TiPtS<sub>2</sub>Se<sub>2</sub> (space group #164), +3% (0001) biaxial strain by DFT (LDA) (remark: doubtful) -> electronic density of states near the Fermi level (within about 0.2 eV) 0.349 states/eV per atom
NbRu<sub>2</sub>Al (space group #225) by DFT-PBE -> electronic density of states near the Fermi level (within about 0.2 eV) 0.072 states/eV per atom, VRH shear modulus G 118.8 GPa, aggregate Young's modulus Y (VRH) 304.5 GPa, C11 402.6 GPa, C12 146.5 GPa, C44 113.1 GPa
CuBiOTe (space group #129), +1% (001) biaxial strain by DFT-PBEsol (remark: doubtful) -> electronic density of states near the Fermi level (within about 0.2 eV) 0.106 states/eV per atom
B20 nickel monosilicide (space group #198) by rSCAN -> electronic density of states near the Fermi level (within about 0.2 eV) 0.310 states/eV per atom
RuCoNiSi6 (space group Imm2) by DFT-PBEsol -> electronic density of states near the Fermi level (within about 0.2 eV) 0.332 states/eV per atom
Mn2STe (space group R3m), +2.25% shear strain between [0001] and [11-20] by revTPSS -> electronic density of states near the Fermi level (within about 0.2 eV) 0.361 states/eV per atom, average Fermi velocity 1.902 10⁵ m/s, spin polarization near the Fermi level -45.47 %, largest single-site spin moment (m<sub>max</sub>) 4.369 μ_B
manganese aluminum boride MAB phase by DFT-r2SCAN -> electronic density of states near the Fermi level (within about 0.2 eV) 0.325 states/eV per atom, spin polarization near the Fermi level 54.66 %, largest single-site spin moment (m<sub>max</sub>) 0.519 μ_B; vs lab value: ordered moment 0.71 μB (for Mn, 1.6 K, neutron powder diffraction)
Sn<sub>3</sub>Sb<sub>2</sub> (space group #224), -1% (001) biaxial strain by DFT-PBE (remark: doubtful: the k-mesh, or the interpolation on it, may be too coarse) -> electronic density of states near the Fermi level (within about 0.2 eV) 0.330 states/eV per atom
VW3 (space group Cmmm), +2.4% biaxial strain in the (010) plane, other dimensions held by DFT-r2SCAN -> electronic density of states near the Fermi level (within about 0.2 eV) 0.497 states/eV per atom, average Fermi velocity 5.515 10⁵ m/s, mean in-plane stress (negative in compression) 13.80 GPa
LaPd5 (space group P6/mmm) by DFT-PBEsol -> electronic density of states near the Fermi level (within about 0.2 eV) 0.829 states/eV per atom
Ti<sub>9</sub>Nb (space group #187), pressure: 10 GPa by DFT (LDA) -> electronic density of states near the Fermi level (within about 0.2 eV) 1.173 states/eV per atom
MnP-type FeP (space group Pnma) by PW91 (remark: doubtful) -> electronic density of states near the Fermi level (within about 0.2 eV) 0.230 states/eV per atom